Calculated properties

formula	space group	system	functional	remark	result	measured
tetragonal RbCuCoTe2	I-4m2	-	PBEsol+SOC	-	theoretical band gap 0.0 eV	-
monoclinic YAg5	C2/m	-	r²SCAN+SOC	doubtful: it includes the strain energy of another functional's geometry	formation energy -0.1 eV/atom	-
Sr3Zn4Si2	C2/m	-	GGA-PBEsol	-	volume 23 Å³/atom	-
monoclinic Cu2Ni2TeO6	C2/m	-	vdW-DF-cx+U	-	density of states within about 0.4 eV of the Fermi level 0.176 states/eV per atom; spin polarisation near the Fermi level 21.87 %; largest spin moment on one atom 1.709 μB	-
hexagonal Nb3MoN4	P-6m2	(0001) in-plane biaxial strain of +1%	GGA-PBEsol	-	density of states within about 0.2 eV of the Fermi level 0.290 states/eV per atom; energy relative to the unstrained cell 4.220 meV/atom; mean in-plane stress, positive in tension 7.039 GPa	-
tetragonal ScAgCr2O8	I-4m2	-	r²SCAN	-	formation energy -1.9 eV/atom	-
PbCd3SeTe3	R3m	-	r²SCAN	-	lattice constant a 4.654 Å; lattice constant c 46.74 Å; density 5.718 g/cm³; mean distance to the nearest neighbour 2.813 Å	-
monoclinic HfTaNb4B8	C2/m	(001) in-plane biaxial strain of +1.5%	GGA-PBEsol	-	density of states within about 0.4 eV of the Fermi level 0.256 states/eV per atom; energy relative to the unstrained cell 9.543 meV/atom; mean in-plane stress, positive in tension 9.651 GPa	-
triclinic C4H8N2O2Te	P-1	-	r²SCAN+D3(BJ)	-	volume 10 Å³/atom	-
trigonal HfSn2PtS8	P3m1	(0001) in-plane biaxial strain of +1.2%	rev-vdW-DF2	-	median energy of the optical transitions 3.869 eV; energy relative to the unstrained cell 3.031 meV/atom; mean in-plane stress, positive in tension 1.907 GPa	-
hexagonal U3O8	-	-	PBEsol+U+SOC	doubtful	theoretical band gap 0.0 eV	U3O8 (Amm2): band gap = 1.89 eV (film, UV-vis spectroscopy)
tetragonal Sc3Co2Zn	P4/mmm	-	HISS	-	theoretical band gap 0.0 eV	-
tetragonal Co6IrPt	P4/mmm	-	GGA-PBEsol	-	volume 12 Å³/atom	-
NaSbTe2	Amm2	P1 order with 50% unlike pairs	TASK	-	theoretical band gap 0.9 eV	NaSbTe2 (alloy, Fm-3m): band gap = 0.47 eV
rhombohedral HgIrF6	R-3	-	r²SCAN	-	elastic constant C11 26.74 GPa; elastic constant C12 35.65 GPa; elastic constant C13 29.25 GPa; elastic constant C33 52.08 GPa; elastic constant C44 2.51 GPa; largest spin moment on one atom 0.601 μB	-
orthorhombic ordered MgSe0.125Te0.875	Pmm2	-	r²SCAN	-	formation energy -1.1 eV/atom	-
monoclinic SbSe2	C2/m	-	rev-vdW-DF2	-	formation energy -0.2 eV/atom	-
ZrTi2Se6	P-31m	-	r²SCAN+D3(BJ)	-	volume 23 Å³/atom	-
monoclinic MgZnSn2P4O16	C2/m	-	GGA-PBEsol	-	volume 12 Å³/atom	-
C8H2Br4O4	C2/m	-	rVV10	-	lattice constant a 7.931 Å; lattice constant b 11.54 Å; lattice constant c 6.215 Å; density 2.828 g/cm³; mean distance to the nearest neighbour 1.392 Å; β of the conventional cell 95.95 °	-
tetragonal YGa2AlN4	I-4	-	r²SCAN	-	elastic Debye temperature 507.0 K	-
cubic PbSe2	Fm-3m	-	r²SCAN	-	volume 30 Å³/atom	-
hexagonal TiVIr6	P-6m2	-	GGA-PBEsol	-	bulk modulus 338 GPa	-
monoclinic Pb5SO8	P2_1/c	(001) in-plane biaxial strain of -1%	GGA-PBEsol	-	energy relative to the unstrained cell 0.658 meV/atom; mean in-plane stress, positive in tension -0.614 GPa	-